First-principles data

Mn5O8 (space group C2/m) by DFT-PBEsol (remark: doubtful: this method may have relaxed the cell to another structure than the given one) → V/N 10 Å³/atom; vs expt.: volume 10.42 Å³/atom (diffraction)
MnP-type FeAs, +1.5% isotropic strain within the (001) plane by PET-OMat-S (machine-learned potential) → V/N 14 Å³/atom; vs expt.: unstrained FeAs (Pnma): volume 13.81 Å³/atom (diffraction)
CaCu5-type LaCu5 (space group P6/mmm) by DFT-PBEsol → crystal density 8.384 g cm⁻³, mean NN distance 2.570 Å, a 5.083 Å, c-axis length 4.043 Å, average Cu-site bond length (first coordination sphere) 2.512 Å; vs expt.: a = 5.186, c = 4.11 Å (D2d)
SnSi5Ge6 (space group C2) by DFT-HSE06 → calculated band gap 1.0 eV